| Formula | Space group | Case | experimental value | Functional | Remark | Result |
|---|---|---|---|---|---|---|
| Sc3SiC | Pm-3m | - | - | PBEsol | - | cell parameter a 4.385 Å; calculated density 3.446 g/cm^3; avg. NN distance rNN 2.374 Å |
| tetragonal AsCa4OSb | I4mm | (100)-plane biaxial strain: -0.8% | - | LDA | without LO-TO splitting | maximum zone-center phonon frequency (no LO-TO splitting) 426 cm⁻¹ |
| tetragonal Ga2PoS4 | I4/m | - | - | rVV10+SOC | - | K0 24 GPa |
| Cr3WSb8 | P422 | -3.6% biaxial strain in the (110) plane | - | PET-OMat-S (machine-learned potential) | without LO-TO splitting | maximum zone-center phonon frequency (no LO-TO splitting) 281 cm⁻¹ |
| HgSb2S4 | C2/m | - | - | WC | - | calculated electronic band gap 1.3 eV |
| YFe2Ga2C | P4/mmm | - | - | r2SCAN+rVV10 | - | N(E) within ~0.2 eV of EF 0.487 states/eV per atom |
| TaNbCN | P-6m2 | - | - | HSE06 | - | calculated electronic band gap 0.0 eV |
| monoclinic MoS4Te | P2/m | +3% biaxial strain in (100), no Poisson relaxation | - | PBEsol+SOC | - | N(E) within ~0.2 eV of EF 0.346 states/eV per atom; largest single-site spin moment (m_max) 1.670 μ_B; largest absolute orbital contribution to an atom's magnetic moment 0.054 μ_B |
| chalcopyrite As2GeZn | I-42d | (110)-plane biaxial strain: +2.4% | unstrained As2GeZn (I-42d): volume 22.40 Å³/atom (diffraction) | PBEsol | - | V/N 23 Å³/atom |
| rhombohedral AsB4PSb2 | R3m | -1% [11-20] uniaxial strain | - | LDA | - | calculated smallest valence-to-conduction band gap at the same k-point 1.313 eV |
| orthorhombic Al4S4SeTe | Imm2 | - | - | SOGGA | - | calculated smallest valence-to-conduction band gap at the same k-point 2.683 eV |
| tetragonal yttrium titanium aluminum carbide (Y2TiAlC) | P4/mmm | - | - | LDA | - | ΔHf -0.4 eV per atom |